Computed values

Crystal; Symmetry; Case; experimental value; Method; Remark; Result
BiAlPAs; Pmm2; -; -; r²SCAN; doubtful; density of states within about 0.2 eV of the Fermi level 0.136 states/eV per atom
elemental silver (Ag); I4/mmm; -; Ag (Fm-3m): volume 16.87 Å³/atom (diffraction); EAM (force field); -; volume 17.2 Å³/atom
PbZrO2I2; P4mm; -; -; PBE+D3(BJ); -; "density 6.967 g/cm³; mean distance to the nearest neighbour 2.576 Å; lattice constant a 3.839 Å; lattice constant c 9.449 Å; mean distance from the Pb site to its 4 nearest neighbours 2.550 Å"
rubidium trisulfide (Rb2S3); Cmc21; -; -; PBE+D4; -; computed band gap 1.20 eV
GaAlB2N4; Amm2; uniaxial strain ∥ [100]: +2%; -; HSE06@PBE; -; computed smallest direct gap 4.498 eV
HgGa3; P63/mmc; -; -; SevenNet-0 (machine-learned potential); doubtful: it relaxed to a cell whose proportions differ from the given one's by over 8%; volume 21.1 Å³/atom
Sr2RuNbO6; I4/m; under biaxial strain of +1.5% in the (001) plane; -; r²SCAN; -; net magnetic moment 0.10 μB/atom
B1 strontium telluride; -; -; -; r²SCAN; -; volume 37.8 Å³/atom